At the r2SCAN level, orthorhombic TiCu2 (Cmcm, #63) shows a (ρλ)_max (worst transport axis) of 49.1 ×10⁻¹⁶ Ω m².

At the r2SCAN level, monoclinic Pr2OSe2 (P21/c, #14) shows an atomic volume of 24.1 Å3/atom. Measurements on it find a volume of 23.31 Å³/atom (diffraction).